DFT results

| compound | symmetry | system | lab value | functional | result |
|---|---|---|---|---|---|
| Ti19AsS36 | P-3m1 | - | - | r²SCAN | density 3.25 g cm⁻³; decomposition energy (negative if stable) 25 meV atom⁻¹; cohesive energy (E_coh) 5.01 eV/atom; density of states at the Fermi level 0.48 per eV per atom |
| Hf2Si3 | No. 115 | - | - | r²SCAN | density 8.30 g cm⁻³; decomposition energy (negative if stable) 310 meV atom⁻¹; cohesive energy (E_coh) 5.72 eV/atom; density of states at the Fermi level 0.36 per eV per atom |
| RaRh2P4 | I4/mmm | (110) surface | - | r²SCAN | surface energy per unit area 0.60 J m⁻² |
| AgNbO3 | P21/c | - | AgNbO3 (Pbcm): volume = 12.15 Å³/atom (292 K, diffraction) | r²SCAN | cell volume per atom 12.5 Å³ per atom |
| BaVO2(AsO4) | P21/c | - | - | r²SCAN | density 4.56 g cm⁻³; decomposition energy (negative if stable) -14 meV atom⁻¹; cohesive energy (E_coh) 5.35 eV/atom |
| BTe | No. 194 | H at an interstitial site (H_i) | - | the study of a defect (r2SCAN+rVV10, against HSE06's band edges) | defect formation energy for a midgap Fermi level, minimized over the allowed atomic chemical potentials 1.81 eV |
| Mn2InSbO6 | P-1 | - | - | r2SCAN+U | modulus of rigidity 50 GPa; tensile modulus 131 GPa |
| Mg11GdSi12O36 | No. 25 | - | - | HSE06 | calculated band gap 1.24 eV |
| Fe3RuPd12 | P4/mmm | - | - | r²SCAN | cell volume per atom 14.5 Å³ per atom |
| RhRu3 (001) surface | No. 12 | slab: large | - | r²SCAN | F adsorption energy (r2SCAN) -0.22 eV |
| W2Y4CaO12 (10-1) surface | No. 12 | - | - | r²SCAN | surface energy per unit area 1.28 J m⁻² |
| BeCdSi2As4 | I-4 | - | - | DD-r2SCANH with spin-orbit coupling | calculated band gap 1.77 eV |